[GGA-PBE] CoRuNi2Ge4 in Pm, No. 6 (remark: doubtful: it includes the strain energy of another functional's geometry): ΔHf = -0.25 eV atom⁻¹
[HSE06@PBE] Be3B2O6 in P42/mnm, No. 136, -3% uniaxial strain parallel to [100]: computed bandgap = 9.69 eV
[GGA-PBEsol] ReMn2Si in Fm-3m, No. 225: ΔHf = -0.23 eV atom⁻¹
[rev-vdW-DF2] FeSe in P4/nmm (remark: not the ground state; doubtful): atomic volume = 18.2 Å3/atom [experiment: volume = 19.68 Å³/atom (293 K, diffraction)]
[LDA] ordered ZrSe1.5S0.5, 2D sheet: mh* (harmonic average over directions) = 0.164 m₀
[WC] AuAlO3 in C2/c, No. 15: CBM effective mass = 0.98 m₀
[r²SCAN] PbIn2O4 in Ama2, No. 40, under +2.25% shear between [001] and [010]: strain energy = 0.286 meV per atom, shear component of the stress tensor = 0.252 GPa
[PBE+D3] AlN in Fm-3m: computed bandgap = 4.58 eV [experiment: AlN (P63mc): band gap = 5.9 eV]
[GGA-PBEsol] Ge, 2D sheet (remark: doubtful): workfunction = 4.78 eV
[r²SCAN] CsGeI3 in P4/mbm, No. 127: minimum Cs–neighbor distance d_min = 4.133 Å
[GGA-PBEsol] MnFeNi6 in P4/mmm, No. 123, under biaxial strain of +3.6% in the (110) plane: net magnetization = 1.21 μ_B/atom
[GGA-PBEsol] cadmium thiogallate (CdGa2S4), +1.5% uniaxial strain parallel to [100]: c lattice constant = 10.20 Å, volumetric mass density = 4.013 g/cm3, average nearest-neighbor distance = 2.336 Å, distance from cadmium to the closest atom in its first coordination shell = 2.519 Å, longest Cd bond length in the first coordination shell = 2.523 Å, average transverse strain = -0.481 % [experiment: unstrained CdGa2S4 (defect chalcopyrite, I-4): density = 4.03 g/cm³; unstrained CdGa2S4 (thiogallate, I-4): a = 5.577, c = 10.08 Å]